First-principles data

InCoTeSe (P3m1) by LDA => E_f -0.24 eV per atom
TaNbSe5 (Amm2) by LDA (remark: doubtful: it includes the strain energy of another functional's geometry) => E_f -0.36 eV per atom
Ga2GeSiO7 (Cm) by r2SCAN+D3(BJ) (remark: doubtful: it includes the strain energy of another functional's geometry) => E_f -2.19 eV per atom
TiNiSi (P-62m) by SevenNet-0 (machine-learned potential) => E_f -0.86 eV per atom
TiO2 (titanium(IV) oxide) (P3121) by PBEsol => E_f -3.03 eV per atom [measured: TiO2 (phase not stated): formation enthalpy = -3.27 eV/atom (298 K)]
LuFe2Ga (Pnma) by PBE => E_f -0.14 eV per atom
CaMnO3 (Pm-3m) by PW91 (remark: not the ground state; doubtful: it includes the strain energy of another functional's geometry) => E_f -2.44 eV per atom [measured: CaMnO3 (Pnma): formation enthalpy = -1238 kJ/mol (powder)]
Ga3As2Sb (P3m1) by LDA => E_f -0.23 eV per atom
Si4GeC2Sn (Cm) by PBE => E_f 0.50 eV per atom
ordered Cd0.875Mg0.125Se (P3m1) by r2SCAN => E_f -0.84 eV per atom
AlSn2VO8 (I-4) by RPBE (remark: doubtful: it includes the strain energy of another functional's geometry) => E_f -1.77 eV per atom
SnSi6Ge7 (R3) by rVV10 (remark: doubtful: it includes the strain energy of another functional's geometry) => E_f 0.06 eV per atom
NaAg3Li4S4 (P-43m) by MACE-MPA-0 (machine-learned potential) => E_f -0.79 eV per atom
MgRuP2 (R3m) by PW91 (remark: doubtful: it includes the strain energy of another functional's geometry) => E_f -0.15 eV per atom
CSi7 (Pm) by PBE => E_f 0.15 eV per atom
Na2Au (I4/mcm) by AM05 => E_f -0.17 eV per atom
Gd6Fe7Pt16 (Fm-3m) by PBE+U => E_f -0.67 eV per atom
LaYTa2O8 (P2) by SevenNet-l3i5+D3(BJ) (machine-learned potential) => E_f -3.29 eV per atom
NbZr2TiSi4 (Pm) by r2SCAN (remark: doubtful: it includes the strain energy of another functional's geometry) => E_f -0.83 eV per atom
TaSi3Ge4 (P-43m) by revTPSS => E_f 0.47 eV per atom
GaSe (gallium monoselenide) (F-43m) by LDA => E_f -0.17 eV per atom [measured: GaSe (phase not stated): formation enthalpy = -38 kcal/mol (298 K)]
HfSnSi2O8 (I-4m2) by LDA => E_f -3.10 eV per atom
AlBP2 (Amm2) by PBE+D3(BJ) => E_f 0.21 eV per atom
MgBeO2 (P3m1) by SevenNet-0 (machine-learned potential) => E_f -2.54 eV per atom